First-principles data

monoclinic Al3GaIn2P6 (space group Pm, #6), Ge_In (site 2 of 2), 1-in-4 replacement by HSE06 => theoretical largest spacing between adjacent energy levels near the Fermi level 1.168 eV, theoretical HOMO-LUMO energy gap ΔEHL 0.000 eV
tetragonal Rb2PoBr6 (space group I4/m, #87) by DD-PBE0 => theoretical largest spacing between adjacent energy levels near the Fermi level 4.666 eV, theoretical HOMO-LUMO energy gap ΔEHL 4.666 eV
Sn2HfS2Se4, As_S in a sheet, 1-in-6 replacement by vdW-DF3-opt1 => theoretical largest spacing between adjacent energy levels near the Fermi level 0.344 eV, theoretical HOMO-LUMO energy gap ΔEHL 0.000 eV
8H-SiC (space group P63mc, #186), Mn_Si (site 2 of 4), 3.12% Mn doping by LC-ωPBE (remark: doubtful: the k-mesh, or the interpolation on it, may be too coarse) => theoretical largest spacing between adjacent energy levels near the Fermi level 2.776 eV, theoretical HOMO-LUMO energy gap ΔEHL 2.776 eV; vs observed: undoped SiC (8H, P63mc): band gap = 2.86 eV (indirect, exciton gap)
CaAl2O4 (space group P21/m), Sr substituting for Ca, 1 in 4 by GW (G0W0@r2SCAN) => theoretical largest spacing between adjacent energy levels near the Fermi level 7.396 eV, theoretical HOMO-LUMO energy gap ΔEHL 7.396 eV
monoclinic NbTaO5 (space group C2, #5) by N12-SX => theoretical largest spacing between adjacent energy levels near the Fermi level 4.517 eV, theoretical HOMO-LUMO energy gap ΔEHL 4.517 eV
SnGe4Se3Te2 (space group P1) by HSE06 => theoretical largest spacing between adjacent energy levels near the Fermi level 0.466 eV, theoretical HOMO-LUMO energy gap ΔEHL 0.466 eV
monoclinic BiTl2YS4 (space group P2/m, #10), Bi_Tl (q = 0) (site 1 of 2), 32 atoms per supercell by HSE06 => theoretical largest spacing between adjacent energy levels near the Fermi level 0.815 eV, theoretical HOMO-LUMO energy gap ΔEHL 0.000 eV
wurtz-stannite CdCu2SiS4, Hg_Cd, 1-in-4 replacement by GGA-PBEsol => theoretical largest spacing between adjacent energy levels near the Fermi level 0.867 eV, theoretical HOMO-LUMO energy gap ΔEHL 0.867 eV; vs observed: undoped CdCu2SiS4 (orthorhombic, Pmn21): band gap = 2.45 eV
orthorhombic TaYN2O (space group Pmc21, #26), V_Y (q = 0), 40 atoms per supercell by r²SCAN => theoretical largest spacing between adjacent energy levels near the Fermi level 1.837 eV, theoretical HOMO-LUMO energy gap ΔEHL 0.681 eV; vs observed: undoped TaYN2O (alloy, Pnma): band gap = 2.1 eV (diffuse reflectance)
hexagonal CoNa6Se4 (space group P63mc, #186) by CAM-B3LYP => theoretical largest spacing between adjacent energy levels near the Fermi level 5.192 eV, theoretical HOMO-LUMO energy gap ΔEHL 5.192 eV, max. atomic spin moment ms 2.557 Bohr magnetons
orthorhombic InAgTe2 (space group Pna21, #33), Pb_In, 1-in-8 replacement by DD-RSH-CAM (remark: doubtful) => theoretical largest spacing between adjacent energy levels near the Fermi level 0.566 eV, theoretical HOMO-LUMO energy gap ΔEHL 0.566 eV; vs observed: undoped InAgTe2 (I-42d): band gap = 1.0 eV (approximate)
monoclinic Pb6S4SeTe (space group Cm, #8), Te_S (q = 0) (site 2 of 4), 36 atoms per supercell by mBEEF => theoretical largest spacing between adjacent energy levels near the Fermi level 1.005 eV, theoretical HOMO-LUMO energy gap ΔEHL 1.005 eV
Y2NiZnO6 (space group R-3), Cd substituting for Zn, 1 in 4 by r2SCAN+rVV10 => theoretical largest spacing between adjacent energy levels near the Fermi level 1.393 eV, theoretical HOMO-LUMO energy gap ΔEHL 1.393 eV
cubic SiC2N4 (space group Pn-3m, #224), Ru_Si, 1-in-8 replacement by r²SCAN => theoretical largest spacing between adjacent energy levels near the Fermi level 2.750 eV, theoretical HOMO-LUMO energy gap ΔEHL 1.138 eV
hexagonal PbMgSSe (space group P-6m2, #187), Se_Pb (q = 0), 32 atoms per supercell by rSCAN => theoretical largest spacing between adjacent energy levels near the Fermi level 0.871 eV, theoretical HOMO-LUMO energy gap ΔEHL 0.871 eV